First-principles data

compound; symmetry; experimental value; method; volume [Å³/atom]
NbTi2Tl; P4/mmm, tetragonal; -; r2SCAN; 19
Fe2Co3; I4/mmm; -; r2SCAN; 11
cubic CaF3Rb; -; volume = 17.56 Å³/atom (diffraction); r2SCAN; 18
Y12Ni6Pb; Im-3; -; PBEsol; 23
Mg2HgZnS4; I-42m; -; r2SCAN+rVV10; 22
MgO7P2Sr; P21/c, monoclinic; volume = 12.72 Å³/atom (293 K, diffraction); r2SCAN; 13
KZnP; P63/mmc; volume = 24.48 Å³/atom (diffraction); r2SCAN; 24
Au2Ti; I4/mmm, tetragonal; volume = 16.74 Å³/atom (diffraction); r2SCAN; 17
Magnéli phase O9V5; -; volume = 10.09 Å³/atom (diffraction); PBE0; 10
CaIn3; Pm-3m, cubic; -; revTPSS; 25
Mg(OH)F; Pnma; volume = 9.10 Å³/atom (diffraction); r2SCAN; 9
AgCoO4P; P-1, triclinic; volume = 11.54 Å³/atom (diffraction); r2SCAN+U+rVV10; 11
Cu3LiSi; Cmcm, orthorhombic; -; r2SCAN; 12
Ga4LaPt6; P-6m2, hexagonal; -; r2SCAN; 17
AsGeNi5; P4/mmm, tetragonal; -; r2SCAN; 12
beta-N4Si3; -; volume = 10.40 Å³/atom (295 K, diffraction); r2SCAN+rVV10; 10
Co4CuTi3; R-3m, rhombohedral; -; PBEsol; 12
full-Heusler MnPbRh2; -; volume = 15.41 Å³/atom (diffraction); r2SCAN; 16
Ag5AlZn4; P4/mmm, tetragonal; -; revTPSS; 15
Nb2Pt3Ru3; Pmmm, orthorhombic; -; r2SCAN; 15
CrNbV; Imma, orthorhombic; -; r2SCAN; 14
FeIr4; I4/m, tetragonal; -; r2SCAN; 14
HfTe; P-6m2, hexagonal; -; r2SCAN; 24
Ag3FeO8V2; C2/c, monoclinic; volume = 12.84 Å³/atom (293 K, diffraction); r2SCAN+U; 13